Calculated properties

## Hg5Cl4 (C2/m)
HSE06 results
computed E_g: 2.4 eV

## antifluorite lithium telluride (Fm-3m)
HSE06 results
computed E_g: 3.2 eV

## Li2ScRhSi2 (Pmn21)
PBEsol results
computed E_g: 0.0 eV

## HfOBr2 (Immm)
HSE06 results
computed E_g: 3.5 eV

## ZnGeSbP (Cc)
DD-r²SCANH with spin-orbit coupling results
computed E_g: 1.0 eV

## barium diselenide (I4/mcm)
r²SCAN+rVV10 results
computed E_g: 1.1 eV

## BiPaO4 (I4_1/amd)
DD-r²SCANH with spin-orbit coupling results
computed E_g: 3.5 eV

## SrZnSnSe4 (Ama2)
r²SCAN+rVV10 results
computed E_g: 1.9 eV
experiment: SrZnSnSe4 (orthorhombic): band gap 2.14 eV

## SrP3 (C2/m)
r²SCAN+rVV10 results
computed E_g: 0.0 eV

## Na4CaP2 (R-3m)
GW (G0W0 from r²SCAN) results
computed E_g: 2.1 eV

## pre-perovskite PbTiO3 (I4/m)
HSE06 results
computed E_g: 3.6 eV

## kalsilite (KAlSiO4) (P6_3)
HSE06 results
computed E_g: 6.3 eV

## SbSI (C2/m)
G0W0 with spin-orbit coupling results
computed E_g: 2.0 eV
experiment: SbSI (Pnma): band gap 1.88 eV

## Cs4GeI3Br3 (R3c)
r²SCAN+rVV10 results
computed E_g: 3.7 eV

## barium metasilicate (P2_12_12_1)
HSE06 results
computed E_g: 6.4 eV

## SrPdP (P-6m2)
r2SCAN results
computed E_g: 0.0 eV